Simulation summary

Within PBE+D3(BJ), a two-dimensional (2D) nanosheet of WNbSe4 (C2/m, #12) (layer count 1) is found to have a ΔEf of -0.57 eV/atom.
In2CO (P3m1, #156) was studied in SevenNet-l3i5 (machine-learned potential), where its min. optical phonon freq. at Γ (imag. as negative) equals 83.76 1/cm.
A (100) slab of MoGe2 (molybdenum digermanide) (Pnma, #62) (9.5 Å thick layer) was studied in PBEsol, where its work function equals 4.83 eV.
A (10-10) slab of TlYMg (P-62m, #189) (13.1 Å thick layer) was studied in r2SCAN, where its average DOS within approximately ±0.2 eV of the Fermi level equals 0.588 states/eV per atom.
A (010) slab of SnSiO4 (Cmmm, #65) (16.3 Å thick layer) was studied in PBEsol (remark: doubtful: it includes the strain energy of another functional's geometry), where its E_surf equals 1.29 J m-2.
A (100) slab of GaB2N3 (Imm2, #44) (5.4 Å thick layer) was studied in r2SCAN, where its ionisation energy equals 6.03 eV.
A (100) slab of Ca2SrF6 (I4/mmm, #139) (5.9 Å thick layer) was studied in PBE+D3(BJ), where its calculated bandgap equals 5.43 eV.
Within PBEsol, AlZr4ScN2 (P-6m2, #187) is found to have a ΔEf of -1.10 eV/atom.
SnZrS4 (P2/m, #10) was studied in r2SCAN+rVV10, where its atomic volume equals 23.1 A^3/atom.
YNbO4 (yttrium niobate) (P2_1, #4) was studied in PBE, where its min. optical phonon freq. at Γ (imag. as negative) equals 97.98 1/cm.
Within PBE+D3(BJ), a neutral S vacancy (site 2 of 3) in Hf2S3Te (P3m1) (24-atom cell, from the pure elements) is found to have an energy of formation of 4.40 eV.
Magnesium on the tin site (site 4 of 6) in SiSn (P3m1, #156) (1 of 18 replaced) was studied in PBEsol, where its a-axis length equals 4.183 angstrom, its lattice constant c equals 21.22 angstrom, its average distance from the dopant site to its 4 nearest neighbors equals 2.628 angstrom and its per-atom volume change ΔV/V0 equals -0.034 %.
A two-dimensional (2D) nanosheet of orthorhombic germanium monosulfide (Pnma, #62) (layer count 1) was studied in rev-vdW-DF2, where its calculated bandgap equals 1.62 eV. As measured, GeS (Pnma) has a band gap of 1.6 eV (nanostructure, 60 layers, absorption edge).
A (110) slab of chalcopyrite copper gallium diselenide (I-42d, #122) (10.0 Å thick layer) was studied in HSEsol, where its calculated bandgap equals 1.87 eV. Experimentally, bulk CuGaSe2 (chalcopyrite, I-42d) has a band gap of 1.65 eV (direct).
Within PBEsol, a neutral missing tellurium atom (site 3 of 3) in SnPb4Se2Te3 (Cm, #8) (30-atom host supercell) is found to have a calculated largest energy gap near the Fermi level of 0.332 eV and a calculated gap between the highest occupied and lowest unoccupied levels of 0.332 eV.
A (0001) slab of hexagonal lithium antimonide (P6_3/mmc, #194) (16.7 Å thick layer) was studied in PBE, where its electron affinity χ equals 2.36 eV. Measurements on Li3Sb (hexagonal, P63/mmc) find an electron affinity of 2.9 eV (n-type).
Within revPBE, the (11-20) surface of HfZrN2 (P-6m2) (4.7 Å film) (remark: doubtful: it includes the strain energy of another functional's geometry) is found to have an E_surf of 2.50 J m-2.
A (10-10) slab of Sn2CGe (P6_3mc, #186) (6.8 Å thick layer) was studied in PBEsol, where its average DOS within approximately ±0.2 eV of the Fermi level equals 0.379 states/eV per atom.
Mg6SiGe2 (Immm, #71) was studied in PBE, where its polycrystalline shear modulus in the Voigt-Reuss-Hill approximation equals 43.97 GPa, its VRH Young's modulus equals 102.9 GPa, its Poisson's ratio (Hill) equals 0.170, its aggregate compressional wave velocity VP equals 6.396 km s⁻¹, its polycrystalline transverse sound velocity equals 4.034 km s⁻¹ and its Debye temperature (elastic) equals 473.2 K.
Magnesium on the aluminum site (site 1 of 2) in AlBN2 (P3m1, #156) ((0001) biaxial strain ε∥ = -2% (ordered-cell indexing), 1 of 8 sublattice sites) was studied in HSE06, where its calculated largest energy gap near the Fermi level equals 4.152 eV, its calculated gap between the highest occupied and lowest unoccupied levels equals 0.000 eV, its net spin magnetisation per cell equals 0.998 μB and its highest spin moment of any atom equals 0.239 μB.
A (101) slab of Mn2LaGe2 (I4/mmm, #139) (7.5 Å thick layer) was studied in PBEsol, where its E_surf equals 1.61 J m-2.
Within HSE06, a two-dimensional (2D) nanosheet of MoWSe4 (Pmmn, #59) (2 ML) is found to have an ionisation energy of 5.42 eV.
A (110) slab of B3 magnesium oxide (9.8 Å thick layer) was studied in HSE06@PBE, where its ionisation energy equals 6.91 eV. In the lab, MgO (Fm-3m) shows an ionisation energy of 6.7 eV (MIES).
Within HSE06@PBE, a (110) slab of GeSiC2 (I-42d, #122) (H-terminated 9.5 Å slab) is found to have a calculated bandgap of 3.09 eV.